Relaxed structures from a DFT study of Ce on Nb's site in Nb2O5 (C2/c)

They can include metastable forms and reference structures, such as a clean host or a free molecule. Learned potentials proposed many of the starting structures, and made any amorphous part.

A periodic cell (CeNb47O120, charge +1), relaxed in r2SCAN with forces of up to 0.15 eV/Å left:
168
Lattice="-12.7944 0 -0.0595 -3.5454 7.3394 -10.813 -3.5454 -7.3394 -10.813" pbc="T T T"
O -7.555 0.336 -20.257
O -10.283 -0.369 -19.608
O -12.786 0.283 -19.161
O -15.642 -0.287 -18.792
O -11.764 -2.108 -18.253
O -18.163 0.386 -18.31
Nb -9.95 -1.187 -17.584
Nb -6.365 -1.149 -17.612
O -8.169 -0.466 -17.571
Nb -16.358 1.262 -17.638
Nb -12.772 1.291 -17.642
O -14.564 1.992 -17.624
O -17.372 -2.08 -16.979
O -17.369 2.818 -16.971
O -10.971 0.362 -16.949
O -13.504 -0.262 -16.504
O -7.094 -2.714 -16.421
O -7.09 2.172 -16.423
O -16.335 0.276 -16.099
O -9.925 2.729 -16.055
O -9.952 -2.172 -16.042
O -12.458 -2.776 -15.558
O -12.451 2.074 -15.581
O -6.057 -0.356 -15.544
Nb -13.491 -1.219 -14.966
O -8.885 -4.423 -14.871
Nb -10.663 -3.694 -14.875
Nb -7.09 -3.681 -14.888
O -15.257 -1.997 -14.925
Nb -17.049 -1.262 -14.93
O -8.858 0.452 -14.893
Nb -10.64 1.184 -14.921
Nb -7.074 1.184 -14.889
O -15.262 2.892 -14.927
Nb -17.041 3.633 -14.914
Nb -13.475 3.612 -14.932
O -5.293 -2.794 -14.215
O -11.667 -0.356 -14.244
O -5.271 2.091 -14.209
O -11.667 4.522 -14.247
O -14.196 0.285 -13.766
O -14.197 5.14 -13.782
O -7.809 -2.148 -13.722
O -7.79 2.717 -13.713
O -17.105 -5.14 -13.437
O -17.04 -0.267 -13.403
O -10.633 2.152 -13.372
O -17.026 4.627 -13.383
O -14.392 -4.811 -13.328
O -10.628 -2.695 -13.345
O -13.151 -2.046 -12.955
O -13.16 2.787 -12.879
O -6.783 -4.514 -12.813
O -6.754 0.359 -12.838
O -6.761 5.259 -12.83
Nb -7.816 -6.078 -12.188
Nb -11.394 -6.049 -12.169
O -9.6 -5.341 -12.19
Nb -4.987 -3.67 -12.165
O -16.01 -2.796 -12.249
Nb -7.752 -1.18 -12.181
Nb -11.295 -1.124 -12.224
O -9.541 -0.412 -12.154
Nb -14.166 1.257 -12.219
Nb -4.954 1.271 -12.17
O -15.957 1.969 -12.2
Nb -11.337 3.683 -12.205
Nb -7.777 3.714 -12.185
O -9.566 4.435 -12.197
Nb -14.177 6.085 -12.216
Nb -4.954 6.165 -12.15
O -14.905 -5.251 -12.025
Nb -14.205 -3.281 -12.018
O -12.37 0.369 -11.563
O -12.366 5.208 -11.571
O -12.44 -4.523 -11.472
O -5.998 -2.117 -11.501
O -5.987 2.8 -11.51
O -14.854 -0.357 -11.06
O -14.912 4.545 -11.083
O -8.528 -2.707 -11.029
O -8.516 2.179 -11.006
O -8.51 7.068 -11.022
O -11.344 -7.062 -10.66
O -11.455 -2.158 -10.707
O -11.351 2.707 -10.658
O -4.804 -4.672 -10.641
O -4.949 0.272 -10.64
O -4.972 5.156 -10.635
O -13.829 6.885 -10.254
O -7.457 -5.224 -10.175
O -13.887 2.054 -10.164
O -14.021 -2.929 -10.108
O -7.471 -0.352 -10.131
O -7.486 4.529 -10.137
Ce -14.952 -6.035 -9.765
Nb -5.708 -6.186 -9.459
O -10.246 -4.449 -9.477
Nb -11.993 -3.714 -9.487
Nb -8.46 -3.688 -9.497
Nb -5.682 -1.232 -9.459
O -10.293 0.441 -9.49
Nb -12.069 1.19 -9.491
Nb -8.513 1.189 -9.479
O -3.905 2.892 -9.453
Nb -14.913 3.608 -9.518
Nb -5.69 3.626 -9.46
O -10.298 5.327 -9.515
Nb -12.094 6.06 -9.507
Nb -8.529 6.064 -9.491
O -3.901 -1.977 -9.449
Nb -14.956 -1.157 -9.417
O -13.104 4.504 -8.852
O -13.037 -5.214 -8.835
O -6.695 -2.794 -8.818
O -13.101 -0.367 -8.847
O -6.715 2.087 -8.8
O -9.236 -2.151 -8.358
O -2.926 -4.507 -8.334
O -2.873 0.328 -8.299
O -9.248 2.685 -8.274
O -2.821 5.166 -8.313
O -12.056 -2.682 -7.977
O -12.076 2.16 -7.954
O -5.684 -5.155 -7.94
O -5.664 -0.266 -7.917
O -5.682 4.612 -7.928
O -8.197 -4.511 -7.456
O -14.592 -2.064 -7.461
O -14.607 2.803 -7.461
O -8.191 0.353 -7.432
Nb -6.372 -3.622 -6.776
Nb -2.819 -3.617 -6.751
Nb -12.771 -1.173 -6.794
Nb -9.215 -1.201 -6.807
O -10.99 -0.438 -6.773
Nb -6.42 1.264 -6.754
Nb -12.798 3.723 -6.805
Nb -9.237 3.705 -6.759
O -11.017 4.445 -6.797
O -4.605 -2.871 -6.722
Nb -2.853 1.308 -6.71
O -4.628 2.012 -6.749
O -13.82 0.37 -6.152
O -7.416 -2.08 -6.12
O -7.445 2.793 -6.082
O -9.935 -2.739 -5.654
O -3.539 -0.276 -5.601
O -9.983 2.236 -5.477
O -12.776 -2.164 -5.267
O -12.79 2.728 -5.272
O -6.395 0.273 -5.229
O -8.922 -0.364 -4.755
O -2.503 -2.799 -4.699
O -2.538 2.091 -4.731
Nb -7.082 -1.282 -4.059
Nb -3.521 -1.26 -4.058
Nb -13.504 1.173 -4.138
O -5.305 -1.998 -4.046
O -11.724 0.456 -4.049
Nb -9.904 1.103 -4.041
O -1.724 -0.357 -3.39
O -8.227 2.153 -3.364
O -4.252 0.292 -2.917
O -7.096 -0.244 -2.564
O -9.579 0.291 -2.058
O -12.401 -0.462 -1.331
O -2.452 0.364 -0.71

A periodic cell (CeNb47O120, charge +3), relaxed in r2SCAN with forces of up to 0.18 eV/Å left:
168
Lattice="-12.7944 0 -0.0595 -3.5454 7.3394 -10.813 -3.5454 -7.3394 -10.813" pbc="T T T"
O -7.572 0.31 -20.227
O -10.286 -0.361 -19.615
O -12.786 0.3 -19.192
O -15.651 -0.283 -18.797
O -11.772 -2.082 -18.278
O -18.17 0.38 -18.301
Nb -12.767 1.298 -17.666
Nb -9.944 -1.174 -17.602
Nb -6.366 -1.163 -17.6
O -8.168 -0.467 -17.555
Nb -16.346 1.266 -17.621
O -14.561 1.998 -17.635
O -17.376 -2.083 -16.969
O -10.98 0.361 -16.963
O -17.376 2.814 -16.975
O -13.521 -0.265 -16.552
O -7.089 -2.727 -16.403
O -7.091 2.171 -16.424
O -9.963 -2.167 -16.052
O -16.338 0.275 -16.088
O -9.934 2.728 -16.072
O -12.485 -2.775 -15.575
O -12.46 2.066 -15.593
O -6.062 -0.372 -15.528
Nb -13.496 -1.194 -15.01
Nb -10.65 -3.675 -14.906
Nb -7.066 -3.69 -14.874
O -15.256 -1.976 -14.927
Nb -17.051 -1.262 -14.92
O -8.867 0.45 -14.894
Nb -10.645 1.194 -14.935
Nb -7.082 1.182 -14.892
O -15.274 2.894 -14.939
Nb -17.053 3.631 -14.914
Nb -13.486 3.603 -14.944
O -8.874 -4.411 -14.85
O -11.676 -0.366 -14.251
O -11.671 4.519 -14.269
O -5.239 -2.853 -14.186
O -5.277 2.092 -14.208
O -14.198 0.304 -13.793
O -14.205 5.147 -13.802
O -7.76 -2.179 -13.685
O -7.793 2.721 -13.723
O -14.436 -4.665 -13.626
O -10.664 -2.687 -13.37
O -17.051 -0.282 -13.386
O -10.646 2.151 -13.381
O -17.028 4.651 -13.398
O -16.705 -5.189 -13.311
O -13.19 -2.009 -12.953
O -13.164 2.796 -12.888
O -15.417 -5.373 -12.77
O -6.639 -4.604 -12.841
O -6.761 0.362 -12.839
O -6.763 5.274 -12.848
Nb -11.417 -6.118 -12.221
Nb -7.85 -6.096 -12.178
O -9.636 -5.342 -12.227
O -15.989 -2.862 -12.239
Nb -11.296 -1.098 -12.248
Nb -7.769 -1.15 -12.172
O -9.547 -0.394 -12.17
Nb -14.177 1.264 -12.239
Nb -4.957 1.281 -12.166
O -15.966 1.982 -12.213
Nb -11.344 3.682 -12.207
Nb -7.785 3.717 -12.195
O -9.574 4.437 -12.214
Nb -14.184 6.07 -12.23
Nb -5.031 -3.61 -12.123
Nb -14.165 -3.29 -12.102
Nb -4.955 6.161 -12.138
O -12.378 0.365 -11.577
O -12.372 5.225 -11.587
O -12.703 -4.656 -11.491
O -5.99 -2.097 -11.472
O -5.996 2.808 -11.515
O -14.878 -0.335 -11.076
O -14.919 4.545 -11.083
O -8.525 -2.707 -11.049
O -8.527 2.181 -11.026
O -8.516 7.074 -11.043
O -11.495 -2.228 -10.789
O -11.356 -7.058 -10.682
O -4.765 -4.688 -10.655
O -11.362 2.715 -10.659
O -4.966 0.289 -10.628
O -4.974 5.15 -10.632
O -13.828 6.889 -10.256
O -7.461 -5.21 -10.202
O -14.052 -2.93 -10.172
O -13.892 2.057 -10.167
O -7.485 -0.351 -10.139
O -7.495 4.539 -10.147
Ce -14.967 -6.084 -9.677
O -10.275 -4.457 -9.555
Nb -12.024 -3.755 -9.559
Nb -5.714 -6.191 -9.482
Nb -8.472 -3.682 -9.512
O -3.918 -1.973 -9.467
Nb -14.969 -1.168 -9.453
O -10.31 0.443 -9.511
Nb -12.088 1.198 -9.489
Nb -8.536 1.202 -9.494
Nb -14.925 3.603 -9.521
Nb -5.702 3.621 -9.46
O -10.303 5.339 -9.531
Nb -12.11 6.05 -9.501
Nb -8.537 6.061 -9.495
Nb -5.69 -1.202 -9.434
O -3.915 2.889 -9.447
O -13.103 -0.388 -8.873
O -13.053 -5.225 -8.826
O -6.712 -2.778 -8.827
O -6.731 2.088 -8.808
O -13.112 4.503 -8.847
O -9.261 -2.156 -8.385
O -2.946 -4.511 -8.333
O -2.878 0.32 -8.301
O -9.251 2.711 -8.304
O -2.826 5.162 -8.303
O -5.695 -5.147 -7.964
O -12.033 -2.74 -8.023
O -5.66 -0.257 -7.885
O -12.089 2.151 -7.94
O -5.696 4.62 -7.932
O -8.207 -4.502 -7.48
O -14.595 -2.078 -7.49
O -8.207 0.355 -7.441
O -14.615 2.796 -7.447
Nb -12.731 -1.276 -6.882
Nb -6.368 -3.63 -6.801
Nb -9.219 -1.222 -6.825
O -10.997 -0.454 -6.788
Nb -6.467 1.267 -6.756
O -4.664 2.043 -6.76
Nb -12.81 3.72 -6.797
Nb -9.248 3.736 -6.792
O -11.03 4.453 -6.814
Nb -2.828 -3.617 -6.749
O -4.609 -2.865 -6.73
Nb -2.925 1.324 -6.741
O -13.77 0.353 -6.18
O -7.418 -2.074 -6.128
O -7.458 2.817 -6.089
O -9.937 -2.748 -5.67
O -3.504 -0.248 -5.584
O -9.975 2.197 -5.583
O -12.781 -2.178 -5.304
O -6.418 0.297 -5.217
O -12.783 2.753 -5.238
O -8.924 -0.377 -4.777
O -2.507 -2.781 -4.703
O -2.492 2.087 -4.718
Nb -13.497 1.041 -4.377
O -5.312 -1.991 -4.066
Nb -7.097 -1.306 -4.095
O -11.734 0.464 -4.088
Nb -9.874 1.127 -4.121
Nb -3.536 -1.26 -4.047
O -1.711 -0.304 -3.372
O -8.269 2.172 -3.395
O -4.271 0.291 -2.916
O -7.158 -0.26 -2.574
O -9.667 0.339 -2.075
O -12.403 -0.459 -1.294
O -2.458 0.358 -0.7

A periodic cell (CeNb47O120, atomic moments summing to 0.8 μB), relaxed in r2SCAN with forces of up to 0.10 eV/Å left:
168
Lattice="-12.7944 0 -0.0595 -3.5454 7.3394 -10.813 -3.5454 -7.3394 -10.813" pbc="T T T"
O -7.713 0.245 -20.237
O -10.34 -0.355 -19.6
O -12.83 0.282 -19.157
O -15.676 -0.268 -18.787
O -11.767 -2.087 -18.261
O -18.177 0.354 -18.144
Nb -9.952 -1.18 -17.593
Nb -16.341 1.277 -17.579
Nb -12.773 1.275 -17.63
O -14.558 2.001 -17.584
Nb -6.387 -1.227 -17.526
O -8.167 -0.473 -17.533
O -10.973 0.37 -16.951
O -17.373 2.826 -16.951
O -17.362 -2.1 -16.937
O -13.498 -0.271 -16.479
O -7.103 -2.76 -16.402
O -7.09 2.178 -16.407
O -9.951 -2.169 -16.057
O -9.945 2.741 -16.064
O -16.327 0.279 -16.049
O -12.465 -2.8 -15.576
O -12.459 2.083 -15.576
O -6.065 -0.379 -15.488
O -8.875 -4.439 -14.87
Nb -10.662 -3.704 -14.895
Nb -7.087 -3.727 -14.852
O -15.254 -1.98 -14.896
Nb -17.052 -1.271 -14.896
Nb -13.472 -1.239 -14.942
O -8.864 0.462 -14.892
Nb -10.648 1.192 -14.915
Nb -7.079 1.186 -14.877
O -15.277 2.904 -14.918
Nb -17.055 3.642 -14.902
Nb -13.485 3.622 -14.93
O -11.666 -0.349 -14.267
O -11.674 4.521 -14.262
O -5.281 -2.82 -14.19
O -5.275 2.094 -14.199
O -14.167 -4.496 -13.903
O -14.197 0.3 -13.768
O -14.197 5.153 -13.773
O -7.801 -2.169 -13.712
O -7.796 2.725 -13.715
O -17.046 -5.174 -13.378
O -10.656 -2.714 -13.364
O -17.042 -0.284 -13.364
O -10.639 2.162 -13.369
O -17.04 4.647 -13.379
O -13.139 -2.005 -12.901
O -13.164 2.803 -12.88
O -6.779 -4.536 -12.81
O -6.765 0.364 -12.829
O -6.779 5.267 -12.829
Nb -14.197 -3.533 -12.357
Nb -11.388 -6.111 -12.216
Nb -7.844 -6.074 -12.184
O -9.63 -5.326 -12.204
O -16.005 -2.886 -12.245
Nb -7.788 -1.173 -12.183
Nb -11.346 -1.147 -12.207
O -9.562 -0.426 -12.2
Nb -14.19 1.274 -12.227
Nb -4.967 1.269 -12.156
O -15.978 1.997 -12.217
Nb -11.353 3.691 -12.202
Nb -7.79 3.718 -12.184
O -9.574 4.437 -12.197
Nb -14.183 6.137 -12.231
Nb -4.983 -3.658 -12.14
Nb -4.974 6.18 -12.144
O -12.539 -4.58 -11.554
O -12.387 0.376 -11.551
O -12.368 5.229 -11.591
O -6 -2.117 -11.498
O -5.995 2.808 -11.506
O -14.885 -5.171 -11.394
O -14.912 -0.275 -11.063
O -14.918 4.568 -11.085
O -8.542 -2.701 -11.028
O -8.518 2.167 -11.027
O -8.545 7.068 -11.028
O -11.353 -7.063 -10.673
O -11.384 -2.177 -10.705
O -11.357 2.718 -10.658
O -4.861 -4.679 -10.614
O -4.97 0.281 -10.625
O -4.986 5.153 -10.645
O -13.805 6.843 -10.269
O -7.537 -5.224 -10.169
O -13.92 -2.808 -10.202
O -13.885 2.082 -10.168
O -7.486 -0.36 -10.142
O -7.499 4.533 -10.14
Ce -15.034 -6.235 -9.476
Nb -5.787 -6.153 -9.463
O -10.34 -4.412 -9.528
Nb -12.137 -3.689 -9.498
Nb -8.561 -3.683 -9.492
O -3.908 -1.977 -9.47
Nb -14.915 -1.258 -9.528
Nb -5.694 -1.258 -9.458
O -10.301 0.447 -9.5
Nb -12.085 1.185 -9.496
Nb -8.518 1.183 -9.495
Nb -14.907 3.63 -9.527
Nb -5.693 3.626 -9.465
O -10.308 5.323 -9.512
Nb -12.098 6.062 -9.496
Nb -8.541 6.065 -9.495
O -3.903 2.91 -9.443
O -13.113 -0.357 -8.855
O -13.075 -5.217 -8.779
O -6.724 -2.798 -8.824
O -6.712 2.084 -8.817
O -13.099 4.509 -8.845
O -2.965 -4.478 -8.3
O -9.254 -2.145 -8.339
O -2.841 0.287 -8.296
O -9.234 2.729 -8.344
O -2.803 5.204 -8.304
O -12.081 -2.693 -7.977
O -12.078 2.158 -7.954
O -5.709 -5.159 -7.922
O -5.682 -0.277 -7.922
O -5.685 4.628 -7.94
O -8.229 -4.513 -7.465
O -14.603 -2.063 -7.468
O -14.605 2.81 -7.461
O -8.206 0.366 -7.447
Nb -6.401 -3.614 -6.788
Nb -12.803 -1.167 -6.796
Nb -9.235 -1.168 -6.793
O -11.018 -0.438 -6.791
Nb -6.406 1.269 -6.769
Nb -2.835 1.27 -6.762
O -4.62 1.995 -6.76
Nb -12.798 3.704 -6.796
Nb -9.232 3.709 -6.805
O -11.017 4.439 -6.799
Nb -2.841 -3.585 -6.727
O -4.633 -2.858 -6.722
O -7.435 -2.074 -6.127
O -13.823 0.373 -6.142
O -7.426 2.813 -6.126
O -9.941 2.139 -5.682
O -9.951 -2.723 -5.647
O -3.545 -0.273 -5.592
O -12.795 -2.156 -5.266
O -12.787 2.72 -5.261
O -6.397 0.282 -5.237
O -8.919 -0.358 -4.758
O -2.52 -2.79 -4.684
O -2.521 2.08 -4.702
O -5.333 -1.985 -4.063
Nb -7.121 -1.277 -4.093
Nb -3.55 -1.25 -4.053
O -11.724 0.461 -4.084
Nb -13.509 1.18 -4.102
Nb -9.94 1.196 -4.121
O -1.742 -0.351 -3.379
O -8.14 2.086 -3.442
O -4.291 0.295 -2.914
O -7.128 -0.285 -2.547
O -9.65 0.361 -2.091
O -12.419 -0.447 -1.334
O -2.498 0.365 -0.715

A periodic cell (CeNb47O120, charge +2, atomic moments summing to 0.9 μB), relaxed in r2SCAN with forces of up to 0.14 eV/Å left:
168
Lattice="-12.7944 0 -0.0595 -3.5454 7.3394 -10.813 -3.5454 -7.3394 -10.813" pbc="T T T"
O -7.566 0.311 -20.238
O -10.285 -0.371 -19.607
O -12.787 0.287 -19.169
O -15.652 -0.28 -18.798
O -11.767 -2.1 -18.262
O -18.166 0.387 -18.297
Nb -9.948 -1.185 -17.586
Nb -6.366 -1.161 -17.598
O -8.169 -0.469 -17.554
Nb -16.345 1.272 -17.619
Nb -12.766 1.291 -17.647
O -14.558 1.998 -17.621
O -17.377 -2.076 -16.973
O -17.367 2.821 -16.965
O -10.974 0.36 -16.949
O -13.508 -0.267 -16.518
O -7.101 -2.718 -16.412
O -7.087 2.177 -16.421
O -16.334 0.279 -16.088
O -9.926 2.724 -16.058
O -9.971 -2.174 -16.039
O -12.484 -2.788 -15.558
O -12.452 2.064 -15.579
O -6.056 -0.354 -15.535
Nb -13.5 -1.216 -14.979
O -8.893 -4.417 -14.86
Nb -10.671 -3.689 -14.885
Nb -7.101 -3.67 -14.872
O -15.265 -1.988 -14.93
Nb -17.057 -1.258 -14.92
O -8.858 0.456 -14.889
Nb -10.64 1.185 -14.92
Nb -7.074 1.191 -14.888
O -15.263 2.889 -14.928
Nb -17.036 3.635 -14.907
Nb -13.475 3.605 -14.94
O -11.667 4.514 -14.257
O -5.288 -2.803 -14.203
O -11.665 -0.367 -14.235
O -5.268 2.095 -14.202
O -14.194 0.301 -13.78
O -14.202 5.145 -13.8
O -7.807 -2.141 -13.717
O -7.789 2.722 -13.715
O -14.322 -4.697 -13.512
O -17.086 -5.153 -13.422
O -17.037 -0.272 -13.388
O -10.641 2.149 -13.368
O -17.019 4.634 -13.377
O -10.667 -2.706 -13.345
O -13.184 -2.001 -12.937
O -13.165 2.791 -12.877
O -6.778 -4.521 -12.802
O -6.752 0.362 -12.836
O -6.758 5.26 -12.829
O -14.881 -5.231 -12.409
Nb -11.415 -6.088 -12.197
Nb -7.842 -6.086 -12.185
O -9.636 -5.347 -12.208
Nb -5.006 -3.678 -12.16
O -15.977 -2.868 -12.234
Nb -7.743 -1.171 -12.173
Nb -11.289 -1.108 -12.227
Nb -14.166 1.256 -12.224
Nb -4.95 1.277 -12.165
O -15.957 1.972 -12.194
Nb -11.341 3.683 -12.206
Nb -7.779 3.716 -12.186
O -9.572 4.434 -12.201
Nb -14.187 6.069 -12.226
O -9.538 -0.412 -12.141
Nb -4.953 6.166 -12.143
Nb -14.156 -3.226 -11.951
O -12.369 0.371 -11.56
O -12.374 5.217 -11.579
O -12.596 -4.582 -11.461
O -5.989 -2.12 -11.498
O -5.99 2.803 -11.509
O -14.854 -0.361 -11.064
O -14.921 4.547 -11.083
O -8.525 -2.718 -11.043
O -8.518 2.179 -11.012
O -8.52 7.071 -11.027
O -11.356 -7.064 -10.676
O -11.483 -2.197 -10.738
O -11.356 2.716 -10.653
O -4.771 -4.696 -10.648
O -4.949 0.273 -10.633
O -4.972 5.156 -10.631
O -13.83 6.892 -10.259
O -7.455 -5.226 -10.183
O -13.891 2.056 -10.157
O -14.021 -2.887 -10.067
O -7.47 -0.355 -10.132
O -7.489 4.533 -10.137
Ce -14.963 -6.085 -9.663
Nb -5.718 -6.194 -9.467
O -10.255 -4.45 -9.493
Nb -11.995 -3.706 -9.469
Nb -8.459 -3.688 -9.506
Nb -5.676 -1.228 -9.452
O -10.298 0.441 -9.489
Nb -12.069 1.2 -9.484
Nb -8.516 1.19 -9.486
Nb -14.92 3.603 -9.517
Nb -5.696 3.625 -9.458
O -10.302 5.331 -9.52
Nb -12.1 6.049 -9.501
Nb -8.534 6.063 -9.49
O -3.897 -1.974 -9.438
Nb -14.974 -1.101 -9.389
O -3.91 2.894 -9.449
O -13.109 4.505 -8.852
O -13.044 -5.208 -8.817
O -6.7 -2.794 -8.82
O -13.1 -0.36 -8.835
O -6.717 2.083 -8.801
O -9.249 -2.155 -8.385
O -2.925 -4.5 -8.324
O -2.883 0.365 -8.293
O -9.246 2.694 -8.294
O -2.821 5.166 -8.304
O -5.684 -5.156 -7.952
O -12.044 -2.684 -7.963
O -5.657 -0.268 -7.908
O -12.078 2.164 -7.943
O -5.687 4.613 -7.926
O -8.197 -4.511 -7.46
O -14.595 -2.049 -7.45
O -14.611 2.813 -7.452
O -8.194 0.343 -7.437
Nb -6.367 -3.633 -6.784
Nb -12.774 -1.164 -6.787
Nb -9.216 -1.225 -6.825
O -10.983 -0.446 -6.756
Nb -6.436 1.256 -6.756
Nb -12.799 3.725 -6.795
Nb -9.239 3.714 -6.778
O -11.019 4.45 -6.805
Nb -2.819 -3.603 -6.738
O -4.605 -2.869 -6.717
Nb -2.869 1.341 -6.68
O -4.639 2.019 -6.739
O -7.408 -2.089 -6.123
O -13.815 0.379 -6.143
O -7.451 2.793 -6.088
O -9.929 -2.764 -5.674
O -3.533 -0.274 -5.599
O -9.979 2.195 -5.552
O -12.778 -2.16 -5.262
O -12.79 2.739 -5.259
O -6.404 0.267 -5.226
O -8.911 -0.412 -4.786
O -2.5 -2.798 -4.696
O -2.539 2.096 -4.721
Nb -7.065 -1.31 -4.072
Nb -3.508 -1.256 -4.054
Nb -9.875 1.065 -4.128
Nb -13.505 1.168 -4.143
O -5.295 -2.01 -4.034
O -11.719 0.483 -4.043
O -1.724 -0.359 -3.388
O -8.258 2.14 -3.393
O -4.262 0.293 -2.918
O -7.132 -0.256 -2.57
O -9.624 0.307 -2.084
O -12.399 -0.443 -1.32
O -2.46 0.36 -0.711

A periodic cell (CeNb47O120, charge -2, atomic moments summing to 1 μB), relaxed in r2SCAN:
168
Lattice="-12.7944 0 -0.0595 -3.5454 7.3394 -10.813 -3.5454 -7.3394 -10.813" pbc="T T T"
O -7.769 0.218 -20.264
O -10.364 -0.346 -19.593
O -12.852 0.268 -19.141
O -15.665 -0.272 -18.778
O -11.761 -2.09 -18.264
O -18.165 0.362 -18.143
Nb -9.952 -1.169 -17.604
Nb -16.359 1.288 -17.59
Nb -12.785 1.257 -17.611
O -14.561 1.989 -17.561
Nb -6.377 -1.2 -17.549
O -8.163 -0.467 -17.548
O -17.359 -2.091 -16.949
O -10.966 0.373 -16.947
O -17.37 2.838 -16.943
O -7.092 -2.742 -16.414
O -13.471 -0.279 -16.434
O -7.082 2.185 -16.402
O -9.95 -2.169 -16.071
O -16.329 0.286 -16.054
O -9.941 2.735 -16.049
O -12.457 -2.82 -15.584
O -12.452 2.081 -15.565
O -6.064 -0.372 -15.499
O -8.862 -4.438 -14.894
Nb -10.651 -3.706 -14.901
Nb -7.079 -3.714 -14.866
O -15.263 -1.989 -14.927
Nb -17.048 -1.259 -14.909
Nb -13.472 -1.284 -14.9
O -8.858 0.461 -14.897
Nb -10.65 1.179 -14.908
Nb -7.077 1.188 -14.875
O -15.272 2.909 -14.905
Nb -17.05 3.65 -14.897
Nb -13.479 3.625 -14.923
O -11.668 -0.354 -14.271
O -11.661 4.509 -14.263
O -5.288 -2.803 -14.204
O -5.273 2.097 -14.197
O -14.125 -4.496 -13.922
O -14.206 0.286 -13.756
O -14.172 5.152 -13.77
O -7.808 -2.163 -13.723
O -7.792 2.735 -13.718
O -17.06 -5.147 -13.402
O -10.634 -2.729 -13.367
O -17.046 -0.272 -13.376
O -10.63 2.15 -13.361
O -17.033 4.651 -13.37
O -13.135 -2.034 -12.9
O -13.158 2.794 -12.878
O -6.78 -4.52 -12.829
O -6.776 0.369 -12.831
O -6.769 5.278 -12.825
Nb -14.268 -3.671 -12.273
O -16.02 -2.807 -12.282
Nb -11.392 -6.062 -12.198
Nb -7.832 -6.052 -12.196
O -9.608 -5.323 -12.217
Nb -4.962 -3.615 -12.151
Nb -11.41 -1.191 -12.209
Nb -7.826 -1.168 -12.192
O -9.595 -0.452 -12.224
Nb -14.189 1.269 -12.225
Nb -4.97 1.267 -12.163
O -15.981 1.993 -12.214
Nb -11.343 3.684 -12.205
Nb -7.782 3.728 -12.185
O -9.565 4.438 -12.198
Nb -14.161 6.15 -12.226
Nb -4.965 6.195 -12.143
O -12.388 -4.516 -11.555
O -12.345 5.217 -11.616
O -14.965 -5.159 -11.454
O -6.01 -2.095 -11.508
O -12.395 0.376 -11.546
O -5.995 2.81 -11.512
O -14.908 -0.275 -11.051
O -14.91 4.56 -11.101
O -8.541 -2.7 -11.022
O -8.515 2.168 -11.035
O -8.541 7.072 -11.038
O -11.339 -7.049 -10.666
O -11.361 -2.138 -10.661
O -11.353 2.717 -10.652
O -4.98 5.147 -10.654
O -4.921 -4.639 -10.623
O -4.97 0.284 -10.627
O -13.77 6.798 -10.295
O -7.559 -5.23 -10.181
O -13.916 -2.826 -10.194
O -13.882 2.086 -10.167
O -7.491 -0.356 -10.148
O -7.492 4.537 -10.143
Ce -15.045 -6.178 -9.574
Nb -5.774 -6.149 -9.472
O -10.315 -4.417 -9.495
Nb -12.107 -3.697 -9.503
Nb -8.542 -3.685 -9.485
O -3.908 -1.971 -9.478
Nb -14.904 -1.27 -9.525
Nb -5.697 -1.264 -9.475
O -10.295 0.453 -9.495
Nb -12.082 1.185 -9.502
Nb -8.515 1.189 -9.498
O -3.897 2.917 -9.453
Nb -14.899 3.64 -9.534
Nb -5.687 3.629 -9.473
O -10.302 5.323 -9.525
Nb -12.095 6.082 -9.499
Nb -8.541 6.077 -9.504
O -13.112 -0.356 -8.857
O -13.03 -5.202 -8.767
O -6.718 -2.803 -8.823
O -6.707 2.086 -8.827
O -13.089 4.508 -8.849
O -9.227 2.739 -8.358
O -2.973 -4.427 -8.284
O -9.243 -2.143 -8.328
O -2.835 0.287 -8.305
O -2.793 5.209 -8.318
O -12.075 -2.679 -7.979
O -12.076 2.156 -7.957
O -5.695 -5.155 -7.912
O -5.682 -0.277 -7.941
O -5.678 4.633 -7.949
O -8.228 -4.53 -7.454
O -14.594 -2.044 -7.463
O -8.199 0.372 -7.452
O -14.598 2.813 -7.47
Nb -6.395 -3.635 -6.782
Nb -12.789 -1.173 -6.8
Nb -9.22 -1.168 -6.782
O -11.006 -0.437 -6.783
Nb -6.398 1.265 -6.777
Nb -2.824 1.267 -6.77
O -4.611 1.991 -6.775
Nb -12.796 3.714 -6.81
Nb -9.226 3.71 -6.809
O -11.011 4.438 -6.807
Nb -2.845 -3.569 -6.72
O -4.641 -2.849 -6.7
O -7.434 -2.082 -6.131
O -13.813 0.377 -6.148
O -7.416 2.811 -6.142
O -9.929 2.126 -5.705
O -9.95 -2.725 -5.644
O -3.532 -0.271 -5.6
O -12.784 -2.152 -5.26
O -12.781 2.727 -5.274
O -6.386 0.277 -5.247
O -8.908 -0.358 -4.751
O -2.508 -2.778 -4.661
O -2.514 2.089 -4.718
O -5.324 -1.975 -4.058
Nb -7.125 -1.266 -4.079
O -11.716 0.474 -4.079
Nb -13.505 1.189 -4.111
Nb -9.935 1.221 -4.119
Nb -3.55 -1.24 -4.049
O -8.113 2.075 -3.455
O -1.729 -0.343 -3.373
O -4.275 0.305 -2.925
O -7.114 -0.282 -2.547
O -9.629 0.376 -2.082
O -12.406 -0.45 -1.341
O -2.495 0.374 -0.722
